tetragonal chromium(II) oxide (CrO) (P4_2/mmc), -1.6% biaxial strain in the (001) plane by PBEsol => max. atomic spin moment m_s 2.969 μ_B, magnetocrystalline anisotropy energy E_MCA (positive favors an easy axis) -0.088 meV/atom, magnetocrystalline anisotropy energy density (positive for an easy axis) -1.320 MJ/m³, local orbital moment on the most magnetic species -0.014 μ_B, elastic strain energy 2.094 meV/atom, direction-averaged in-plane stress σ_ip (positive for tension) -1.710 GPa
monoclinic LiY2RuO6 (P2_1/c), on the lattice of LiLa2RuO6 by r2SCAN => max. atomic spin moment m_s 2.087 μ_B
orthorhombic Gd3NbO7 (C222_1) by r2SCANh => max. atomic spin moment m_s 6.778 μ_B
orthorhombic FeCoO4 (Imm2) by HSE06 => max. atomic spin moment m_s 1.794 μ_B
hexagonal gadolinium oxide, +1.5% biaxial strain in the (10-10) plane by DD-r2SCANH => max. atomic spin moment m_s 6.803 μ_B
cubic DyAgCu4 (F-43m), -1% biaxial strain in the (111) plane by PBEsol => max. atomic spin moment m_s 4.768 μ_B, direction-averaged in-plane stress σ_ip (positive for tension) -1.958 GPa
rhombohedral Li2MnTeO6 (R3), spins up-up-down by PBEsol => max. atomic spin moment m_s 2.634 μ_B, energy relative to the ferromagnetically initialized state -0.076 meV per Mn atom
trigonal SrCoGaO6 (P-31c) by HSE06 => max. atomic spin moment m_s 0.882 μ_B
rhombohedral cobalt metagermanate (CoGeO3) (R32), spins alternating (10-10) planes by r2SCAN => max. atomic spin moment m_s 2.582 μ_B, relative energy (reference: run with ferromagnetic initial moments) 0.81 meV per Co atom; vs experiment: CoGeO3 (C2/c): ordered moment = 4.39 μB (single crystal, for Co, 3 K, single-crystal neutron diffraction)
monoclinic Ca2FeBiO6 (C2/m) by HSE06 (remark: not the ground state) => max. atomic spin moment m_s 4.205 μ_B
rhombohedral Mn3Cu3Se8 (R-3m), spins up-up-down by HISS => max. atomic spin moment m_s 3.703 μ_B
tetragonal CsK2MnSe4 (I-42m) by optB86b-vdW+U+SOC => max. atomic spin moment m_s 3.401 μ_B, max. abs. orbital moment on a single atom 0.027 μ_B
perovskite strontium ferrate(IV), spins up-up-down by MS-B86bl => max. atomic spin moment m_s 3.074 μ_B, energy referenced to the calculation started from parallel spins 142.8 meV per Fe atom; vs experiment: SrFeO3 (Pm-3m): ordered moment = 2.96 μB (for Fe, at 2 K, by neutron diffraction, on a single crystal)
tetragonal LuVNO (P4/mmm), +4.5% biaxial strain in the (001) plane by PBEsol => max. atomic spin moment m_s 2.048 μ_B, elastic strain energy 57.24 meV/atom, direction-averaged in-plane stress σ_ip (positive for tension) 16.23 GPa
orthorhombic La3NdTe4Cl4 (Pmm2) by PBEsol => max. atomic spin moment m_s 3.017 μ_B, ΔE vs. I4mm order 0.216 meV/atom
Rb2UBr6 (Fm-3m) by r2SCAN => max. atomic spin moment m_s 1.944 μ_B